According to GFN1-xTB (tight binding), 2H-SiC (biaxially strained by +1.5% in the (101̄0) plane) has an energy relative to the unstrained structure of 7.123 meV per atom and an avg. in-plane stress (+ = tension) of 6.619 GPa.
At the DFT-r2SCAN level, TaW₂ (space group P3̄m1) shows a ΔE_f of -0.08 eV atom⁻¹.
According to DFT-PBE, B2 PdCu has a mean atomic volume of 13.7 Å³ per atom. When it is measured, the volume is 13.34 Å³/atom (diffraction).
According to DFT-r2SCAN, rock-salt ZrC (biaxially strained by +1.5% in the (001) plane) has a mean atomic volume of 13.4 Å³ per atom. Experiment gives unstrained ZrC (Fm-3m) a volume of 12.98 Å³/atom (298 K, diffraction).
According to DFT-r2SCAN, AlB2-type ZrB₂ has an ab-plane electron-phonon resistivity at 300 K of 4.826 micro-ohm cm, a phonon resistivity ρ_ph parallel to c at T = 300 K of 5.899 micro-ohm cm, a λ_e-ph of 0.126 and an electronic mean free path at T = 300 K of 47.42 nm. When it is measured, the resistivity is 10 μΩ cm (AlB2-type hexagonal, ceramic, 300 K, four-probe ac resistivity) and the resistivity is 9.2 μΩ cm (298 K).
At the DFT-PBEsol level, ScNi2In (space group Fm-3m) shows a density of states N(E) averaged over approximately E_F ± 0.2 eV of 0.604 states/eV per atom, a mean Fermi speed of 4.942 10⁵ m/s, a shear modulus (VRH average) of 58.50 GPa, an E_Hill of 153.4 GPa, an elastic modulus C11 of 184.1 GPa and an elastic modulus C12 of 110.5 GPa.
According to PET-OMAD-S (machine-learned potential), ZrNi₂Sn (space group Fm3̄m) has a polycrystalline P-wave velocity of 4.847 km/s, a transverse wave speed c_T in a polycrystalline solid of 2.298 km/s and a θ_D from elastic constants of 311.5 K. As measured, it has a Debye temperature of 318 K (calorimetric, low-temperature specific heat).
According to DFT-PBE, ZrS (space group P4/nmm) (+4.5% shear strain between [100] and [001]) (remark: doubtful: the cells may differ in a second way, such as a distortion that only some of them made, so their differences needn't come from the stated change) has a density of states N(E) averaged over approximately E_F ± 0.2 eV of 0.545 states/eV per atom, a mean Fermi speed of 4.493 10⁵ m/s, an energy relative to the unstrained structure of -0.142 meV per atom and a σ_shear of 1.191 GPa.
According to DFT-PBEsol, bcc Ba (remark: doubtful) has a mean atomic volume of 58.1 Å³ per atom. Experiment gives it a volume of 63.44 Å³/atom (300 K, diffraction).
At the DFT-PBEsol level, alpha-MoB₂ (P = 4 GPa) shows an a-axis lattice constant of 3.007 Å, a c of 3.264 Å, a ρ of 7.639 g/cm^3, a nearest-neighbor distance averaged over all atoms of 1.952 Å, a shortest Mo nearest-neighbour distance of 2.383 Å and a first-shell Mo bond distance (max.) of 2.383 Å. When MoB2 (AlB2 type, P6/mmm) at ambient pressure is measured, a = 3.037, c = 3.058 Å. When MoB2 (hexagonal, P6/mmm) at ambient pressure is measured, the density is 7.78 g/cm³ (theoretical density).
At the DFT-PBEsol level, A15 Ti₃Ir shows a density of states N(E) averaged over approximately E_F ± 0.2 eV of 1.353 states/eV per atom.
According to PET-MAD-S 1.6 (machine-learned potential), CdAs2 (space group I4122) (at 1.5 GPa) has a mean atomic volume of 24.7 Å³ per atom.
According to DFT-r2SCAN, HfZrAlN₃ (space group I4mm) has an out-of-plane (c-axis) ρλ product of 93.77 10⁻¹⁶ Ω m².
At the DFT-r2SCAN level, Heusler HfPd2Al (space group Fm-3m) (at 8 GPa) shows a mean atomic volume of 15.7 Å³ per atom.
At the DFT-PBEsol level, ordered CaTe₀.₂₅S₀.₇₅ (space group Pm3̄m) shows a polycrystalline P-wave velocity of 5.612 km/s, a transverse wave speed c_T in a polycrystalline solid of 3.330 km/s and a θ_D from elastic constants of 376.3 K.
At the rigid-ion Morse (force field) level, MgAl₂O₄ spinel shows a shear modulus (VRH average) of 80.00 GPa, an E_Hill of 213.0 GPa, an elastic modulus C11 of 268.1 GPa, an elastic modulus C12 of 181.7 GPa, an elastic modulus C44 of 120.8 GPa and a Poisson's ratio ν_H in the Hill approximation of 0.331. In experiments on it, the shear modulus is 108 GPa (spinel, single crystal, 298 K, Hill average from single-crystal elastic constants), the Young's modulus is 238 GPa (ceramic), the C11 is 282 GPa (spinel, single crystal, 298 K, adiabatic), the C12 is 153 GPa (spinel, single crystal, 298 K), the C44 is 154.6 GPa (293 K, resonant sphere technique) and the Poisson's ratio is 0.27 (spinel, 293 K).